Simulation summary

When monoclinic GeSi₃O₈ in C2, no. 5 is calculated with RPBE, the mean atomic volume is 15.9 Å³ per atom.
When monoclinic Hg₅Se₂Te₃ in Cm, no. 8 is calculated with SevenNet-0 (machine-learned potential), the mean atomic volume is 34.5 Å³ per atom.
When trigonal MoVN₂ in P3̄m1, no. 164 (+2% strain applied along the [0001] axis) is calculated with PBEsol, the mean atomic volume is 9.2 Å³ per atom.
We ran PBEsol on tetragonal Cr₂CaBaO₆ in P4/mmm, no. 123 (antiferromagnetic order between adjacent (001) planes) and found that its mean atomic volume is 11.0 Å³ per atom.
When trigonal Mo₂FeCsO₈ in P3̄m1, no. 164 is calculated with PBE+U, the mean atomic volume is 20.0 Å³ per atom.
When monoclinic Zr₂Hf₅N₇ in C2/m, no. 12 is calculated with PET-OMAD-S (machine-learned potential), the mean atomic volume is 11.5 Å³ per atom.
We ran LDA on trigonal InNaCl₄ in P3m1, no. 156 and found that its mean atomic volume is 22.5 Å³ per atom.
We ran GFN1-xTB (tight binding) on monoclinic SnSi₄Ge₅ in Cm, no. 8 (+4.5% strain applied along the [001] axis) and found that its mean atomic volume is 24.5 Å³ per atom.
When trigonal ZnMg₂O₃ in P3̄m1, no. 164 (-2% strain applied along the [0001] axis) is calculated with SevenNet-0 (machine-learned potential), the mean atomic volume is 9.7 Å³ per atom.
We ran GFN1-xTB (tight binding) on monoclinic Ti₄CN₃ in C2/m, no. 12 and found that its mean atomic volume is 9.4 Å³ per atom.
When tetragonal W₆Ta in I4/mmm, no. 139 (-0.75% isotropic strain within the (001) plane) is calculated with GFN1-xTB (tight binding), the mean atomic volume is 16.7 Å³ per atom.
When monoclinic Nb₄TiCN₄ in C2/m, no. 12 (+3% strain applied along the [100] axis) is calculated with r2SCAN, the mean atomic volume is 10.7 Å³ per atom.
We ran PET-OMat-S (machine-learned potential) on rhombohedral Al₁₀CuTa in R3̄, no. 148 and found that its mean atomic volume is 16.1 Å³ per atom.
When orthorhombic PbSnGe₂ in Pmm2, no. 25 (+0.8% strain applied along the [001] axis) is calculated with PBE, the mean atomic volume is 31.6 Å³ per atom.
We ran LDA on Ge2Sb2Se5 in Cm and found that its mean atomic volume is 24.8 Å³ per atom.
We ran PBE on hexagonal FeGe in P6/mmm, no. 191 (FM ordering) and found that its mean atomic volume is 14.4 Å³ per atom. In the lab, FeGe (P213) shows a volume of 12.89 Å³/atom (diffraction).
When orthorhombic TiZrBa₂O₆ in Pmm2, no. 25 is calculated with SevenNet-l3i5 (machine-learned potential), the mean atomic volume is 14.5 Å³ per atom.
We ran PBE on tetragonal NiCo₂Si₆ in I4/mmm, no. 139 and found that its mean atomic volume is 12.9 Å³ per atom.
When orthorhombic CuAgAs₂S₂ in Pmc2₁, no. 26 (+0.8% strain applied along the [100] axis) is calculated with PET-OMAD-S (machine-learned potential), the mean atomic volume is 20.8 Å³ per atom.
When orthorhombic Cd₂MgO₃ in Cmc2₁, no. 36 is calculated with CHGNet 0.3.0 (machine-learned potential), the mean atomic volume is 14.5 Å³ per atom.
We ran PBEsol on tetragonal BiNi₂SrP in I4mm, no. 107 and found that its mean atomic volume is 19.6 Å³ per atom.
When Fe7PtPd6 in P4/mmm is calculated with PBEsol, the mean atomic volume is 13.2 Å³ per atom.
We ran CHGNet 0.3.0 (machine-learned potential) on otavite (CdCO₃) (+4.5% isotropic strain within the (0001) plane) and found that its mean atomic volume is 12.3 Å³ per atom. As measured, unstrained CdCO3 (R-3c) has a volume of 11.39 Å³/atom (diffraction).
We ran PBEsol on orthorhombic SnGe₃SSe₃ in Pmm2, no. 25 and found that its mean atomic volume is 22.4 Å³ per atom.
We ran PBE on orthorhombic AlGa₂Sb₃ in Imm2, no. 44 and found that its mean atomic volume is 30.0 Å³ per atom.
We ran MACE-MPA-0 (machine-learned potential) on tetragonal Nb₂SrLi₂O₇ in I4/mmm, no. 139 (+3% isotropic strain within the (001) plane) and found that its mean atomic volume is 12.7 Å³ per atom. Measurements on unstrained Nb2SrLi2O7 (I4/mmm) find a volume of 11.76 Å³/atom (diffraction).
When monoclinic CdPTe₃ in C2/m, no. 12 is calculated with optB88-vdW, the mean atomic volume is 32.7 Å³ per atom.
We ran SevenNet-0 (machine-learned potential) on rock-salt HfN in Fm-3m (-3% uniaxial strain along [001]) and found that its mean atomic volume is 11.5 Å³ per atom. Measurements on unstrained HfN (Fm-3m) find a volume of 11.53 Å³/atom (diffraction).
When cubic BiNaLi₂ in Fm3̄m, no. 225 is calculated with PBE, the mean atomic volume is 21.4 Å³ per atom.
We ran LDA on tetragonal BiPbMg₂Br₃ in P4/mmm, no. 123 and found that its mean atomic volume is 29.2 Å³ per atom.
When trigonal TiO₂ in P3₂21, no. 154 (+1.6% isotropic strain within the (0001) plane) is calculated with PBE+D2, the mean atomic volume is 20.0 Å³ per atom. When unstrained TiO2 (P42/mnm) is measured, the volume is 10.39 Å³/atom (diffraction).
We ran PBEsol on trigonal In₃NSb₂ in P3m1, no. 156 and found that its mean atomic volume is 27.5 Å³ per atom.